Compound	Symmetry	Theory	Atomic volume [A^3/atom]	experiment
ordered Ta0.6Nb0.4Ir3	P4/mmm, tetragonal	DFT-r2SCAN	15	-
Al2 Ir1 O5	C2/c, monoclinic	DFT-r2SCAN	9	-
Ga1 O2 Ta1	Cmcm, orthorhombic	DFT-r2SCAN	15	-
Ga1 Mn1	Pmma, orthorhombic	DFT-r2SCAN	14	-
Rb4MnCl6	R-3c	r2SCAN+U+rVV10	30	-
NiTe (nickel(II) telluride)	R3m, rhombohedral	r2SCAN+rVV10	19	NiTe (P63/mmc): volume = 18.15 Å³/atom (diffraction)
Ge1 Sc2 Se5	P-1, triclinic	r2SCAN+rVV10	25	-
Bi1 Cu1 O6 V1	P-1, triclinic	r2SCAN+rVV10	13	-